MnSb2O6 (P-31m): calculated and measured properties

Lattice constant c. Calculations give 4.687 Å with HSE06 and 4.639 Å with r²SCAN. Measurements give 4.663 Å (298 K, diffraction).

Curie-Weiss temperature. Calculations give -19 K with r²SCAN+U. Experiment gives -17 K (metastable trigonal P31m, approximate, fit over 200-300 K, Curie-Weiss fit).

Net moment. Calculations give 0.556 μB/atom with HSE12s, 0.556 μB/atom with HSEsol, 0 μB/atom with r²SCAN+U+rVV10, 0.556 μB/atom with rMS-RPBEl, 0.556 μB/atom with N12, 0.556 μB/atom with SCAN, 0.555 μB/atom with LDA, 0.556 μB/atom with LDA+U, 0.556 μB/atom with HSE06, 0.555 μB/atom with PBEsol, 0 μB/atom with r²SCAN, 0 μB/atom with PBE, 0.556 μB/atom with MS2 and 0 μB/atom with r²SCAN+U. Experiment gives 0.5444 μB (saturation moment per atom, powder, in a saturating field, 2.4 K, pulsed-field magnetisation up to 25 T).